First-principles data

| crystal | symmetry | system | observed | method | calculated minimum direct energy gap [eV] |
|---|---|---|---|---|---|
| Zn2SnGeN4 | Pc | at 2.5 GPa | - | HSE06@PBE | 2.062 |
| wurtzite zinc monoselenide | P63mc | - | band gap = 2.79 eV (wurtzite, 0 K) | HSE06@PBE | 2.451 |
| SrAl2ZrO6 | R32 | - | - | PBE0 | 5.887 |
| ScInN2 | R-3m | uniaxial strain ∥ [0001]: -0.75% | - | HSE03 | 3.595 |
| Cd4SeTe3 | R3m | - | - | RPBE | 0.437 |
| lanthanum copper oxyselenide | P4/nmm | ε_biax = +2% in the (110) plane | unstrained LaCuOSe (P4/nmm): band gap = 2.82 eV | SCAN | 1.812 |
| Mg2HfGeO6 | R3 | +1.5% biaxial strain in the (0001) plane | - | HSE06@PBE | 5.154 |
| Hf2SSe3 | P3m1 | - | Hf2SSe3 (alloy, P-3m1): band gap = 1.35 eV (300 K, optical absorption edge) | B3LYP | 2.424 |